Computed values

[PET-OMat-S (machine-learned potential)] NbAu4 (space group I4/m): mean atomic volume = 18 Å³ per atom
[r2SCAN] V2Al (space group Cmcm): mean atomic volume = 14 Å³ per atom
[GFN1-xTB (tight binding)] Be3ZnSe4 (space group P-43m): mean atomic volume = 19 Å³ per atom
[r2SCAN+SOC] ordered Li2Sn0.5Si0.5S3 (space group Cm): mean atomic volume = 21 Å³ per atom
[r2SCAN] In4BiSb3 (space group I4mm), at 1 GPa: mean atomic volume = 29 Å³ per atom
[PBEsol] Hg2Sn2Bi3As (space group C2): mean atomic volume = 33 Å³ per atom
[LDA] LaGaSe2 (space group Pmc2_1): mean atomic volume = 23 Å³ per atom
[PET-OMAD-S (machine-learned potential)] fcc platinum, +1.5% biaxial strain in the (111) plane: mean atomic volume = 15 Å³ per atom; vs expt.: unstrained Pt (Fm-3m): volume 15.09 Å³/atom (diffraction)